When Sr2SnPbO6 in Cm is calculated with DFT (r2SCAN), the max. Γ phonon freq. (computed cell) is 662.4 1/cm and the ΔE_mix vs. C2/m SrSnO₃ and C2/m SrPbO₃ is 2.755 meV atom⁻¹. We ran DFT-LDA on MgNiCuZn in F-43m and found that its DOS near EF (about ±0.2 eV) is 0.392 states/eV per atom, its Fermi velocity averaged over the Fermi surface is 8.241 10⁵ m/s, its isotropic shear modulus μ (Hill approximation) is 53.01 GPa, its VRH Young's modulus is 141.1 GPa, its elastic stiffness constant C11 is 162.1 GPa and its elastic stiffness constant C12 is 127.6 GPa. We ran r2SCAN+rVV10 on AlB₂N₃ in Cm (-1% biaxial strain parallel to (001)) and found that its lattice parameter along the a axis is 5.671 Å, its lattice parameter b is 2.603 Å, its lattice parameter c is 7.011 Å, its ρ_calc is 2.975 g/cc, its mean distance to the closest neighbouring atom is 1.531 Å and its d_min(B–first shell) is 1.468 Å. When Sc3HfNb2P6 in C2/m is calculated with DFT (r2SCAN), the DOS near EF (about ±0.4 eV) is 0.377 states/eV per atom. When Hg2Zn2STe3 in Pm is calculated with DFT (r2SCAN), the lattice parameter along the a axis is 7.517 Å, the lattice parameter b is 4.348 Å, the lattice parameter c is 7.635 Å, the ρ_calc is 6.665 g/cc, the mean distance to the closest neighbouring atom is 2.588 Å and the conventional unit-cell parameter β is 109.0 deg. We ran r2SCAN+D3(BJ) on LiS₈ in P-1 (external pressure of 6 GPa) and found that its lowest zone-center optical phonon frequency (negative if imaginary) is 63.45 1/cm. When CdO₆TeTi in P312 is calculated with DFT (PBEsol), the bulk modulus B is 123 GPa. We ran DFT (r2SCAN) on CuNbNiRu in P-1 and found that its average volume per atom is 13.2 Å³ per atom. We ran DFT (PBEsol) on YMg2SbO6 in R3 and found that its isotropic shear modulus μ (Hill approximation) is 77.92 GPa, its VRH Young's modulus is 198.0 GPa, its elastic stiffness constant C11 is 261.1 GPa, its elastic stiffness constant C12 is 110.3 GPa and its elastic stiffness constant C13 is 84.68 GPa. When gamma''-NbNi₃ (uniaxially strained by +1% along [110]) is calculated with PET-OMat-S (machine-learned potential) (remark: without LO-TO splitting), the highest optical phonon frequency at Γ is 238 1/cm. We ran PET-OMAD-S (machine-learned potential) on O₂SeY₂ in P-3m1 and found that its average volume per atom is 16.8 Å³ per atom. We ran DFT (PBEsol) on Pb₃Te₅Zn₂ in I-4m2 (remark: doubtful) and found that its average high-frequency dielectric constant is 11.43 and its mean long-wavelength refractive index is 3.381. We ran hybrid DFT (HSE06) on Au₂CdS₃SiTe in Cm and found that its ρ_calc is 6.431 g/cc, its mean distance to the closest neighbouring atom is 2.303 Å, its lattice parameter along the a axis is 8.437 Å, its lattice parameter b is 7.959 Å, its lattice parameter c is 7.146 Å and its conventional unit-cell parameter β is 125.3 deg. When MoRh₂Ti₃ in P4/mmm is calculated with DFT-LDA (remark: doubtful: it includes the strain energy of another functional's geometry), the E_f is -0.60 eV per atom. When double perovskite Ba2ScTaO6 in Fm-3m is calculated with hybrid DFT (HSE06), the calculated lowest direct band-gap energy E_dir is 4.660 eV. Experimentally, it has a band gap of 4.66 eV (powder, diffuse reflectance). When PPd₅Zn in P4/mmm is calculated with vdW-DF3-opt1, the DOS near EF (about ±0.2 eV) is 0.405 states/eV per atom.